| Crystal | Symmetry | Case | Functional | Remark | Result | experiment |
|---|---|---|---|---|---|---|
| GaAlS$_2$Te | Imm2 | - | PET-MAD-S 1.6 (machine-learned potential) | - | energy relative to the Pmm2 ordering -1.261 meV/atom | - |
| Co$_4$Ge | C2/c | FM ordering | GGA-PBEsol | - | formation energy per atom -0.1 eV per atom | - |
| Zn2CdSe3 | Cmc21 | - | MACE-MPA-0+D3(BJ) (machine-learned potential) | - | cell volume per atom 25 Å3/atom | - |
| BiSbSe$_2$Te | P3m1 | at the lattice parameters of InSbSe$_2$Te | r2SCAN+D3(BJ) | - | incompressibility 55 GPa | BiSbSe2Te (alloy, R-3m): bulk modulus = 46.5 GPa (high-pressure X-ray diffraction) |
| In$_3$CuCo$_4$ | P4/mmm | - | r2SCAN+rVV10 | - | cell volume per atom 14 Å3/atom | - |
| BiSnAg$_8$Ba$_4$As$_6$ | I$\bar{4}$2m | - | GAM | - | cell volume per atom 27 Å3/atom | - |
| NbWS3Se | R3m | - | rMS-RPBEl | doubtful: it includes the strain energy of another functional's geometry | formation energy per atom -0.7 eV per atom | - |
| tungsten digermanide | Fddd | - | r²SCAN | doubtful | optical extinction coefficient at a wavelength of 589 nm 3.278 | - |
| ZnSnO3 | P4/mbm | - | MACE-MPA-0 (machine-learned potential) | - | cell volume per atom 12 Å3/atom | - |
| Ru$_2$YAsP | I4mm | - | PET-OMat-S (machine-learned potential) | - | formation energy per atom -0.9 eV per atom | - |
| mercuric chloride | Pnma | - | B3LYP | - | calculated minimum vertical band gap 4.569 eV | optical gap = 4.45 eV (300 K, optical absorption edge) |
| P$_4$SO$_6$ | P2$_1$/c | - | HSE06+D3(BJ) | - | wavenumber of the lowest-lying optical phonon at the Brillouin zone centre (negative if imaginary) 40.60 cm-1 | - |
| Cs5AuO2Te | P4/mmm | +0.75% uniaxial strain along [001] | r²SCAN | doubtful | reciprocal of the direction-averaged inverse hole effective mass 1.904 m_e | - |
| CdGaSbSe | R3m | - | GGA-PBEsol | - | C$_{44}$ 19.69 GPa; Hill-averaged Poisson ratio 0.302; longitudinal wave velocity of the polycrystalline aggregate 3.842 km s⁻¹; shear sound speed (polycrystalline) 2.047 km s⁻¹; Debye temperature from elastic wave velocities 223.2 K | - |
| W$_2$Sr$_2$N$_5$ | C2/m | - | PET-OMAD-S (machine-learned potential) | - | cell volume per atom 15 Å3/atom | - |
| In$_4$Ag$_4$S$_6$TeSe | P1 | at the lattice parameters of Ag$_4$Tl$_4$S$_6$TeSe | HSE | - | calculated band-gap energy 1.2 eV | - |
| Ga$_3$Al$_3$Ag$_8$ | Pm | Pm chemical order, 58% hetero-pairs | GGA-PBEsol | - | cell volume per atom 16 Å3/atom | - |
| Hf$_2$N$_2$Se | P$\bar{3}$m1 | - | r²SCAN | - | 50th-percentile optical transition energy 5.855 eV; energy difference ΔE with respect to the P63/mmc phase 14.30 meV/atom | - |
| Ca2IrGaO6 | C2/m | - | GGA-PBEsol | - | formation energy per atom -2.0 eV per atom | - |
| Mg5Sn2 | C2/m | - | PET-OMAD-S (machine-learned potential) | - | cell volume per atom 22 Å3/atom | - |
| Fe$_8$TiHf$_3$ | R3m | under biaxial strain of -1.5% in the (10$\bar{1}$0) plane | PET-OMat-S (machine-learned potential) | - | cell volume per atom 13 Å3/atom | - |
| Cu$_3$Pd$_2$Ni$_2$Fe | P4mm | - | PET-OMat-S (machine-learned potential) | - | polycrystalline shear modulus in the Voigt-Reuss-Hill approximation 53.66 GPa; Hill Young's modulus E$_H$ 144.7 GPa; C$_{11}$ 226.6 GPa; C$_{12}$ 98.68 GPa; C$_{13}$ 150.6 GPa; C$_{33}$ 176.0 GPa | - |
| Ga$_2$PbZnBa | Imm2 | - | HSE | without LO-TO splitting | highest-frequency Γ mode without LO–TO splitting 199 cm-1 | - |
| HfZrTaO6 | Cmmm | - | AM05 | doubtful: it includes the strain energy of another functional's geometry | energy relative to the I4mm ordering 7.484 meV/atom | - |